{"formula": "monoclinic BaBiO3", "sg": "C2/m", "case": "at 3 GPa", "xc": "hybrid DFT (HSE06)", "lattice constant a [Å]": 10.52, "unit-cell edge length b [Å]": 6.083, "lattice constant c [Å]": 6.145, "D_calc [g cm⁻³]": 8.165, "mean nearest-neighbour (NN) spacing [Å]": 2.227, "shortest Bi nearest-neighbour distance [Å]": 2.095, "experimental value": "BaBiO3 (monoclinic distorted perovskite, C2/m): a = 6.182, b = 6.136, c = 8.663 Å (ceramic, 300 K, X-ray powder diffraction, on the paper's own axes); BaBiO3 (orthorhombic) at ambient pressure: density = 7.88 g/cm³"}
{"formula": "rhombohedral Cd7S5SeTe", "sg": "R3m", "case": "at p = 1.5 GPa", "xc": "DFT (r2SCAN)", "lattice constant a [Å]": 3.912, "lattice constant c [Å]": 67.68, "D_calc [g cm⁻³]": 6.406, "mean nearest-neighbour (NN) spacing [Å]": 2.747, "shortest Cd nearest-neighbour distance [Å]": 2.714, "longest Cd bond length in the first coordination shell [Å]": 2.976}
{"formula": "triclinic C18H10F3NO6S4", "sg": "P-1", "case": "at p = 1 GPa", "xc": "rVV10", "lattice constant a [Å]": 7.779, "unit-cell edge length b [Å]": 7.790, "lattice constant c [Å]": 16.29, "D_calc [g cm⁻³]": 1.912, "mean nearest-neighbour (NN) spacing [Å]": 1.280, "shortest F nearest-neighbour distance [Å]": 1.363, "experimental value": "C18H10F3NO6S4 (P-1): a = 7.893, b = 8.096, c = 16.569 Å (single crystal, 300 K, single-crystal X-ray diffraction, on the paper's own axes)"}
{"formula": "AgRhGeS4", "sg": "Imma", "xc": "DFT (r2SCAN)", "lattice constant a [Å]": 7.198, "unit-cell edge length b [Å]": 7.268, "lattice constant c [Å]": 10.05, "D_calc [g cm⁻³]": 5.200, "mean nearest-neighbour (NN) spacing [Å]": 2.390}
{"formula": "tetragonal Co4Si", "sg": "I4/m", "case": "magnetic ordering: ferromagnetic", "xc": "DFT (r2SCAN)", "lattice constant a [Å]": 5.486, "lattice constant c [Å]": 3.596, "D_calc [g cm⁻³]": 8.097, "mean nearest-neighbour (NN) spacing [Å]": 2.432}
{"formula": "rhombohedral Bi6WO12", "sg": "R-3", "xc": "hybrid DFT (HSE06)", "lattice constant a [Å]": 10.48, "lattice constant c [Å]": 9.347, "D_calc [g cm⁻³]": 9.135, "mean nearest-neighbour (NN) spacing [Å]": 2.063}
{"formula": "orthorhombic Mg2PN3", "sg": "Cmc21", "case": "uniaxially strained by +2.4% along [010]", "xc": "hybrid DFT (HSE06)", "lattice constant a [Å]": 9.657, "unit-cell edge length b [Å]": 5.777, "lattice constant c [Å]": 4.642, "D_calc [g cm⁻³]": 3.119, "mean nearest-neighbour (NN) spacing [Å]": 1.778, "shortest P nearest-neighbour distance [Å]": 1.615, "experimental value": "Mg2PN3 (Cmc21): a = 9.759, b = 5.635, c = 4.743 Å (diffraction, on the paper's own axes)"}
{"formula": "MgFe2Pd9", "sg": "I4/mmm", "xc": "DFT (r2SCAN)", "lattice constant a [Å]": 5.499, "lattice constant c [Å]": 23.21, "D_calc [g cm⁻³]": 10.35, "mean nearest-neighbour (NN) spacing [Å]": 2.717}
{"formula": "La2Ni2O5", "sg": "C2/c", "case": "at 4 GPa", "xc": "DFT (r2SCAN)", "lattice constant a [Å]": 7.784, "unit-cell edge length b [Å]": 7.676, "lattice constant c [Å]": 7.402, "D_calc [g cm⁻³]": 7.151, "mean nearest-neighbour (NN) spacing [Å]": 1.981, "shortest La nearest-neighbour distance [Å]": 2.380}
{"formula": "monoclinic HfZr2Pd4As4", "sg": "Pm", "case": "uniaxially strained by +0.75% along [001]", "xc": "DFT (r2SCAN)", "lattice constant a [Å]": 6.619, "unit-cell edge length b [Å]": 3.902, "lattice constant c [Å]": 7.750, "D_calc [g cm⁻³]": 9.011, "mean nearest-neighbour (NN) spacing [Å]": 2.571, "shortest Hf nearest-neighbour distance [Å]": 2.747}
{"formula": "triclinic C10H8Br2Cl2N2Pt", "sg": "P-1", "case": "at p = 4 GPa", "xc": "r2SCAN+D3(BJ)", "lattice constant a [Å]": 3.548, "unit-cell edge length b [Å]": 8.073, "lattice constant c [Å]": 9.839, "D_calc [g cm⁻³]": 3.542, "mean nearest-neighbour (NN) spacing [Å]": 1.322, "shortest C nearest-neighbour distance [Å]": 1.078}
{"formula": "hexagonal ZrMn6GaPb5", "sg": "P-6m2", "xc": "DFT (r2SCAN)", "remark": "not the ground state", "lattice constant a [Å]": 5.754, "lattice constant c [Å]": 9.316, "D_calc [g cm⁻³]": 9.489, "mean nearest-neighbour (NN) spacing [Å]": 2.872}